First-principles data

AlFe8 in I4/mmm was studied in DFT-r2SCAN (remark: 40% if the elements aren't told apart), where its relative area of the most exposed facet family in the Wulff construction equals 20 %.

Within DD-r2SCANH with spin-orbit coupling, KNaSe2O7 in P-1 is found to have a theoretical bandgap of 7.97 eV.

Within DFT-r2SCAN, pyrochlore bismuth stannate is found to have an E_f of -1.61 eV/atom.

B3Os2 in P63/mmc was studied in phonons alone in r2SCAN, at 300 K, where its electronic mean free path ℓ at room temperature calculated with r²SCAN equals 17.7 nm.

Within DFT-r2SCAN, wolframite-type indium niobate is found to have a surface energy weighted by Wulff facet area fractions of 1.089 J m-2, a relative area of the most exposed facet family in the Wulff construction of 36 %, a flatness of the Wulff polyhedron of 1.17, an elongation ratio of the Wulff shape of 1.29, a sphericity of the equilibrium crystal shape of 0.91 and a nanoparticle formation energy (size 5 nm) of -2.402 eV/atom.

Mo3Ta2(105) in I4/mmm was studied in r2SCAN+rVV10, where its E_vac − EF equals 4.74 eV.

In experiments on NbO2F (Pm-3m), the density is 4 g/cm³. NbO2F in Cc was studied in DFT-r2SCAN, where its ρ equals 4.03 g/cc, its ΔE vs. competing phases equals 37 meV per atom and its cohesive energy equals 6.29 eV/atom.

Na2Mn2C12O12·2H2O in P21/c was studied in DFT-r2SCAN, where its E_f equals -1.09 eV/atom.

Within DFT-r2SCAN, Ag2SiTe4Zn in I-4 (gap: HSE06, wavelength: 589, thickness: 500) is found to have a theoretical Kane energy at the minimum direct band gap of 2.99 eV.

AlMn5Ti6(101) in Immm was studied in DFT-r2SCAN, where its E_vac − EF equals 3.87 eV.

Co9NdSi2 in I41/amd was studied in DFT-r2SCAN, where its volume equals 12.5 Å3/atom.

Within DFT-r2SCAN, FeHf48Mg15N16 in Fmm2 is found to have a bulk modulus of 124 GPa.

In the lab, HgSe4SnTl2 (I-42m) shows a band gap of 1.26 eV. HgSe4SnTl2 in I-42m was studied in DFT-HSE06, where its theoretical bandgap equals 1.30 eV.

Cs2S3Si in C2/m (gap: HSE06, wavelength: 589, thickness: 500) was studied in an independent-particle absorption spectrum (r2SCAN, shifted to HSE06's gap), where its theoretical absorption onset relative to the band gap equals 0.37 eV, its refractive index at 589 nm equals 1.93 and its Δn(589 nm) equals 0.100.

In experiments on FMg2N (I41/amd), the density is 3.07 g/cm³ (tetragonal, X-ray density, powder X-ray diffraction). FMg2N in I41/amd was studied in DFT-r2SCAN, where its ρ equals 3.11 g/cc, its ΔE vs. competing phases equals 5 meV per atom and its cohesive energy equals 4.30 eV/atom.

N2Tm3(10-12) in P-3m1 was studied in r2SCAN+D4, where its surface energy equals 1.33 J m-2.